- Li3MoS3F3 (R3, #146): DD-PBE0 computed band gap 1.29 eV
- Rb2LaBiSe4 (P2/m, #10): vdW-DF3-opt1 computed band gap 1.78 eV
- SrMg2N2 (P-3m1, #164): HSEsol computed band gap 2.86 eV
- Mo2Ge (I4/mmm, #139): HSE06 computed band gap 0.00 eV
- ZnHfO3 (R3c, #161), +1.5% axial strain in the [1-100] direction: LDA computed band gap 3.45 eV
- Ga3AlAs3P (R3m, #160): evGW0@r²SCAN computed band gap 1.92 eV
- NaAgZnSnS4 (I-4, #82): PBEsol computed band gap 0.83 eV
- HfSiCSn (P3m1), on the lattice of GeSiCSn: LAK computed band gap 0.00 eV
- ZnRhF6 (R-3), +1.6% biaxial strain in the (0001) plane: r2SCAN computed band gap 0.36 eV
- Sr2GaGe (Amm2): PBEsol+SOC computed band gap 0.00 eV
- CS14 (R-3m): r²SCAN+D3(BJ) computed band gap 2.57 eV
- CuBiO2 (C2/m, #12): revPBE0 computed band gap 3.05 eV
- Ge7STe6 (R-3m): optB88-vdW computed band gap 0.20 eV
- lithium tetraiodogallate (I-4, #82): HSEsol computed band gap 3.65 eV
- Mo2Ru3Al (Cmmm, #65): HSE06 computed band gap 0.00 eV
- Nb2Pd3 (Immm, #71): LDA computed band gap 0.00 eV
- ordered BeSe0.5Te0.5 (P-4m2, #115): B1WC computed band gap 2.68 eV
- calcium nitride fluoride (R-3m, #166): HSE06 computed band gap 3.10 eV
- GdHBr2 (P63/mmc): rVV10 computed band gap 1.62 eV
- TiO2 (P21/c): DD-r²SCANH computed band gap 6.93 eV; vs lab value: TiO2 (anatase, I41/amd): band gap = 3.2 eV
- PdGeS4 (P2/m, #10), constrained to the PdGeSe4 lattice: LDA computed band gap 0.00 eV
- hafnium dioxide (Pmn2_1, #31): PBEsol computed band gap 3.72 eV; vs lab value: HfO2 (monoclinic, P21/c): band gap = 5.7 eV
- Mo2W2Se7S (Cm, #8), -1.5% uniaxial deformation along [001], cell otherwise fixed: DD-RSH-CAM+SOC computed band gap 1.16 eV
- fluorite CdF2 (Fm-3m), -2.25% uniaxial strain along [111]: rSCAN computed band gap 3.61 eV; vs lab value: unstrained CdF2 (Fm-3m): band gap = 8.0 eV (approximate)